r2SCAN meta-GGA predicts that Cd2Zr2NaC (space group P-3m1) has a cell volume per atom of 20.8 A^3/atom. r2SCAN meta-GGA predicts that tetragonal LiYO2 (space group I41/amd) has a cell volume per atom of 12.8 A^3/atom. As measured, LiYO2 (P21/c) has a volume of 12.87 Å³/atom (diffraction). r2SCAN+rVV10 predicts that Li3BiHS4 (space group P-6m2) has a cell volume per atom of 17.5 A^3/atom. r2SCAN meta-GGA predicts that Sn2InRh2 (space group P-3m1) has a cell volume per atom of 19.4 A^3/atom. r2SCAN+D4 gives 2M-WS2 a cell volume per atom of 18.4 A^3/atom. Experiment gives WS2 (R3m) a volume of 17.74 Å³/atom (diffraction). r2SCAN meta-GGA predicts that Al2Ru2SmB (space group P4/mmm) has a cell volume per atom of 16.1 A^3/atom. r2SCAN+rVV10 predicts that Ta4ZrSi4 (space group P2_1) (no spin) has a cell volume per atom of 15.9 A^3/atom. r2SCAN+rVV10 predicts that MnBrCl (space group Pmmn) has a cell volume per atom of 27.6 A^3/atom. r2SCAN meta-GGA gives cubic ZrBaO3 (space group Pm-3m) a cell volume per atom of 14.9 A^3/atom. As measured, ZrBaO3 (Pm-3m) has a volume of 14.73 Å³/atom (diffraction). r2SCAN meta-GGA predicts that Al3Co2CaSi4 (space group P-3m1) has a cell volume per atom of 16.5 A^3/atom. GGA-PBE predicts that IrTi (space group Cmcm) has a cell volume per atom of 15.6 A^3/atom. When IrTi (P4/mmm) is measured, the volume is 15.21 Å³/atom (diffraction). r2SCAN meta-GGA predicts that ZrSi2-type HfSi2 has a cell volume per atom of 16.2 A^3/atom. In the lab, HfSi2 (Cmcm) shows a volume of 16.23 Å³/atom (diffraction). r2SCAN meta-GGA predicts that NbYSi (space group P4/nmm) has a cell volume per atom of 20.9 A^3/atom. GGA-PBE predicts that AcLa2 (space group P6/mmm) has a cell volume per atom of 39.5 A^3/atom. r2SCAN meta-GGA gives InPtPd (space group C2/m) a cell volume per atom of 16.6 A^3/atom. GGA-PBE gives ScZrCu4Sn2 (space group P-6m2) a cell volume per atom of 17.2 A^3/atom. r2SCAN+rVV10 predicts that ZnK2O2 (space group Ibam) has a cell volume per atom of 16.4 A^3/atom. GGA-PBE predicts that Al2Ba (space group P6/mmm) has a cell volume per atom of 31.5 A^3/atom. r2SCAN+rVV10 gives InAsO4 (space group I4_1/a) a cell volume per atom of 10.8 A^3/atom. r2SCAN+rVV10 predicts that AlCsTe2 (space group C2/c) has a cell volume per atom of 40.2 A^3/atom. r2SCAN meta-GGA predicts that Cu2Ba2O3 (space group C2/m) has a cell volume per atom of 21.1 A^3/atom. r2SCAN meta-GGA gives Ir3MgB2 (space group I-4m2) a cell volume per atom of 12.2 A^3/atom. GGA-PBEsol predicts that HfSi3 (space group Cmcm) has a cell volume per atom of 15.8 A^3/atom. r2SCAN meta-GGA predicts that Sr3PO4N (space group P6_3mc) has a cell volume per atom of 14.8 A^3/atom.